| Compound | Space group | Case | observed | Functional | Remark | Result |
|---|---|---|---|---|---|---|
| filled skutterudite CeFe4P12 | Im-3 | - | - | rVV10 | - | E_form -0.58 eV per atom |
| spinel ZnGa2O4 | - | - | refractive index 1.936 (spinel, single crystal, at 800 nm, ellipsometry) | PBE0 | of the electrons alone, at long wavelengths | refractive index (RI) 1.91; birefringence 0.000 |
| Bi2Ge3O9 | P6_3/m | - | - | r²SCAN | - | theoretical minimum direct energy gap 3.64 eV |
| cubic Mg2Ge | - | - | formation enthalpy -115.2 kJ/mol (cubic, 298 K) | r2SCAN+D4 | - | E_form -0.37 eV per atom |
| mixed-valence perovskite CsAuI3 | - | - | - | RPBE | - | E_form -0.74 eV per atom |
| Zn2GeO4 | R-3 | - | a = 14.19, c = 9.46 Å (R-3) | PBE0 | - | cell length a 14.291 Å; c-axis lattice parameter 9.545 Å |
| CrB-type ZrPd | - | - | - | BLYP | - | volume 20.1 Å³ per atom |
| rock-salt RbBr | Fm-3m | - | formation enthalpy -394 kJ/mol (cubic, 298 K) | BLYP | - | E_form -1.86 eV per atom |
| rock-salt EuS | - | - | a = 5.97 Å | LAK | - | cell length a 5.956 Å |
| dolerophanite (Cu2O(SO4)) | - | - | a = 9.355, b = 6.312, c = 7.628 Å (monoclinic dolerophanite, C2/m setting, x-ray diffraction, on the paper's own axes) | optB88-vdW | - | cell length a 9.376 Å; b 6.373 Å; c-axis lattice parameter 7.681 Å; angle β between lattice vectors a and c 122.16 deg |
| CrCl2 | Pnnm | - | formation enthalpy -395.4 kJ/mol (orthorhombic, 298 K) | revTPSS | - | E_form -0.95 eV per atom |
| Na2Be4(B2O5)(BO3)2 | P1 | based on the r2SCAN crystal structure | - | HLE17 | - | theoretical minimum direct energy gap 6.79 eV |
| TlAgSe2 | P-31m | - | volume 28.01 Å³/atom (diffraction) | AM05 | - | volume 27.7 Å³ per atom |
| Nb5Si3 | I4/mcm | - | formation enthalpy -451.9 kJ/mol (tetragonal, 298 K) | rev-vdW-DF2 | - | E_form -0.67 eV per atom |
| spinel FeCr2O4 | - | - | formation enthalpy -2.139 eV/atom (chromite, 298 K) | r2SCAN+rVV10 | - | E_form -2.18 eV per atom |
| omega-WB2 | - | - | volume 8.91 Å³/atom (diffraction) | vdW-DF2 | - | volume 9.6 Å³ per atom |